First-principles data

Q: What does PBE+U give for monoclinic GdLi3Br6 in C2/c, No. 15?
A: The highest spin moment of any atom is 6.860 Bohr magnetons.

Task: estimate the GGA-PBE result for rhombohedral Co7Mo4V2 in R-3m, No. 166.
Answer: highest spin moment of any atom 0.970 Bohr magnetons

Task: estimate the r²SCAN result for rhombohedral Mn3LiCs2F12 in R-3m, No. 166.
Answer: highest spin moment of any atom 3.740 Bohr magnetons

Task: estimate the LDA+U result for cubic CoLi4F7 in F-43m, No. 216.
Answer: highest spin moment of any atom 3.213 Bohr magnetons

Q: What does PBE0 give for beta-CrPO4 ((001)-plane biaxial strain: +1.5%) (remark: not the ground state)?
A: The highest spin moment of any atom is 2.894 Bohr magnetons.
In experiments on CrPO4 (Cmcm), the ordered moment is 2.55 μB (for Cr, give or take 0.1, at 5 K, by neutron diffraction, on a powder).

Q: What does GGA-PBE give for Lu2FeC4 in Ibam?
A: The highest spin moment of any atom is 0.000 Bohr magnetons.

Task: estimate the HSE result for monoclinic VNb2WO8 in Pm, No. 6.
Answer: highest spin moment of any atom 1.469 Bohr magnetons

Q: What does HSE03 give for NiBr2 in P-3m1?
A: The highest spin moment of any atom is 1.583 Bohr magnetons.
As measured, NiBr2 (CdCl2 type, R-3m) has an ordered moment of 2 μB (for Ni).

Q: What does r²SCAN give for orthorhombic FeK2Si2O6 in C2221, No. 20?
A: The highest spin moment of any atom is 3.580 Bohr magnetons.

Q: What does GGA-PBEsol give for Cd2MnZnTe4 in Cm (+3% uniaxial strain along [100], other dimensions held)?
A: The highest spin moment of any atom is 4.231 Bohr magnetons and the uniaxial stress (+ tensile, − compressive) is 2.028 GPa.

Task: estimate the PBE+U result for trigonal Mn2VNa6F18 in P-3m1, No. 164.
Answer: highest spin moment of any atom 2.970 Bohr magnetons

Task: estimate the r²SCAN result for triclinic Ag2Cr6Na3O12 in P-1, No. 2.
Answer: highest spin moment of any atom 2.860 Bohr magnetons